crystal	symmetry	case	measured	method	remark	calculated smallest direct gap [eV]
Sr2PbO4	Pbam	-	optical gap 1.75 eV (roughly, at room temperature, by diffuse reflectance, on a powder)	HSE06@PBE	-	2.818
ordered Zr0.5Ti0.5S2	Pmmn	-	-	HSEsol	-	1.532
xenotime YPO4	I41/amd	on the lattice of LuPO4	unstrained YPO4 (I41/amd): optical gap 8.55 eV (powder, 7 K, exciton peak in VUV luminescence excitation spectrum)	GGA-PBEsol	-	6.306
KGaSe2	I-42d	-	-	r²SCAN	-	2.295
LaLuO3	P3m1	-	LaLuO3 (perovskite, Pnma): optical gap 5.6 eV	HSE06@PBE	-	6.039
ordered Hf0.25Zr0.75O2	Pm	+2.4% isotropic strain within the (001) plane	-	GGA-PBE	-	4.396
orthorhombic BaPbO3	-	+0.8% isotropic strain within the (001) plane	-	HSE06@PBE	doubtful: the step to a band edge, which was taken from another method's bands, may not hold here	0.473
MgSnTa2O8	Amm2	+1% isotropic strain within the (010) plane	-	r2SCAN0	-	4.954